Simulation summary

When La2Y3LuO9 [P3m1, trigonal] (uniaxial ε_[0001] = -3.6%, ε_⊥ = 0) is calculated with GGA-PBEsol, the E_strain is 9.915 meV atom⁻¹ and the uniaxial stress σ (positive in tension) is -6.120 GPa.
When Ca2Au2STeF2 [P4mm, tetragonal] is calculated with DFT-LDA, the average volume per atom is 17.6 A^3/atom.
We ran HSE06 hybrid DFT on ordered Ba0.25Ca0.75S [Cmmm, orthorhombic] (using the SrCa3S4 cell parameters) and found that its theoretical smallest valence-to-conduction band gap at the same k-point is 3.093 eV.
When Ta2MoTe6 [C2/m, monoclinic] is calculated with DFT-LDA (remark: doubtful), the density of states N(E) averaged over approximately E_F ± 0.2 eV is 0.353 states/eV per atom.
When InSbSeTe2 [R3m, rhombohedral] is calculated with rev-vdW-DF2, the formation energy is -0.25 eV/atom.
We ran MACE-MPA-0 (machine-learned potential) on CaTa2O6 (calcium metatantalate) [C2/m, monoclinic] and found that its formation energy is -3.18 eV/atom.
We ran r2SCAN meta-GGA on HfZrSn2S8 [C2/m] (+2.4% biaxial strain in the (001) plane, other dimensions held) and found that its conduction-band effective mass is 0.23 m₀.
We ran GGA-PBEsol on TiNb11 [Cmmm] (-2% uniaxial strain along [100]) and found that its average volume per atom is 17.4 A^3/atom.
We ran r2SCAN+SOC on TaNb2Mo3 [P4/mmm, tetragonal] and found that its density of states N(E) averaged over approximately E_F ± 0.4 eV is 0.696 states/eV per atom.
When Ba2BiTaO6 [R-3] is calculated with MACE-MPA-0 (machine-learned potential), the ΔE relative to Fm-3m is -15.23 meV atom⁻¹.
We ran rev-vdW-DF2 on AsP3 [R3m] (-1.5% biaxial strain in the (0001) plane) (remark: doubtful: it relaxed to a cell whose proportions differ from the given one's by over 8%) and found that its reflectance (589 nm) is 39.09 %, its refractive index at 589 nm is 4.082, its imaginary part of the refractive index at 589 nm is 0.991, its refractive index at 193 nm is 1.275 and its imaginary part of the refractive index at 193 nm is 2.506.
We ran r2SCAN+D3(BJ) on C10H4Br4N2 [Cc, monoclinic] (6 GPa) and found that its conduction-band effective mass is 2.06 m₀.
When YSc2Pd3 [P4/mmm, tetragonal] (5 GPa) is calculated with AM05, the theoretical E_gap is 0.00 eV.
We ran r2SCAN+rVV10 on VZr2S3Se3 [R3, rhombohedral] and found that its density of states N(E) averaged over approximately E_F ± 0.2 eV is 0.514 states/eV per atom, its spin polarisation of the electronic states near the Fermi level is 87.59 % and its max. atomic spin moment m_s is 1.371 μB.
We ran GGA-PBEsol on ordered Hf1.5Ti0.5N [Amm2, orthorhombic] and found that its density of states N(E) averaged over approximately E_F ± 0.2 eV is 0.440 states/eV per atom.
We ran MS-B86bl on Nb5Mn [P4/mmm] (+2% uniaxial strain along [100], other dimensions held) and found that its density of states N(E) averaged over approximately E_F ± 0.2 eV is 0.983 states/eV per atom.
We ran PBEsol+DMFT on Ni2MnFe [Pmmm, orthorhombic] and found that its largest lasting magnetic moment of any d shell in the paramagnetic regime is 2.941 μB and its maximum instantaneous local moment of a d shell is 3.268 μB.
When C14H12CoN2O10 [P-1, triclinic] (2 GPa) is calculated with r2SCAN+rVV10 (remark: doubtful), the net spin moment is 0.08 μB per atom.
We ran HSE06 hybrid DFT on CaBi2HfO6 [P-6m2, hexagonal] and found that its theoretical E_gap is 1.70 eV.
We ran rev-vdW-DF2 on AsFI2 [Cm, monoclinic] (remark: without LO-TO splitting) and found that its ω_max(Γ) is 498 cm-1.
When In0.5Ga0.5P (alloy, F-43m) is measured, the band gap is 1.85 eV (direct). When ordered In0.5Ga0.5P [P3m1, trigonal] is calculated with WC, the theoretical smallest valence-to-conduction band gap at the same k-point is 0.464 eV.
We ran r2SCAN meta-GGA on CaBeNH [P3m1, trigonal] and found that its theoretical smallest valence-to-conduction band gap at the same k-point is 2.931 eV.
When CCl3F3Ge [C2/m] (on the lattice of CCl3F3Si) is calculated with rVV10, the theoretical smallest valence-to-conduction band gap at the same k-point is 4.093 eV.
Experimentally, Se (P3221) has a smallest direct gap of 1.95 eV (at an unstated temperature). We ran HSEsol on Se (selenium) [P2_1, monoclinic] and found that its theoretical smallest valence-to-conduction band gap at the same k-point is 1.133 eV.
When Ga6Te2Se3S [P3m1, trigonal] is calculated with rev-vdW-DF2, the theoretical smallest valence-to-conduction band gap at the same k-point is 0.396 eV.
When Mg3Al2P4 [C2/c] (at 6 GPa) is calculated with GGA-PBEsol, the theoretical smallest valence-to-conduction band gap at the same k-point is 1.209 eV.
We ran r2SCAN meta-GGA on SrCuGa [P6_3/mmc, hexagonal] and found that its average volume per atom is 23.8 A^3/atom.
We ran r2SCAN meta-GGA on HgMn6S7 [I-4m2] and found that its net spin moment is 2.14 μB per atom.
When unstrained Ni (Fm-3m) is measured, the band gap is 0 eV (a metal, no gap). We ran PBEsol+DMFT on Ni (nickel) (+1.5% biaxial strain parallel to (110)) and found that its theoretical E_gap is 0.00 eV.
We ran r2SCAN meta-GGA on HfZrB [P2/m, monoclinic] and found that its average volume per atom is 16.6 A^3/atom.
When Ca2Pt2Al [Immm, orthorhombic] (under uniaxial strain of -1.5% in the [001] direction) is calculated with GGA-PBEsol, the density of states N(E) averaged over approximately E_F ± 0.2 eV is 0.424 states/eV per atom, the E_strain is 1.378 meV atom⁻¹ and the uniaxial stress σ (positive in tension) is -1.336 GPa.
We ran r2SCAN meta-GGA on In3TiSn2O6 [C2/m, monoclinic] (C2/m ordering, 67% unlike pairs) and found that its cell parameter a is 5.740 Å, its lattice constant b is 9.641 Å, its c lattice constant is 6.854 Å, its ρ_calc is 6.611 g/cc and its mean nearest-neighbour distance is 2.110 Å.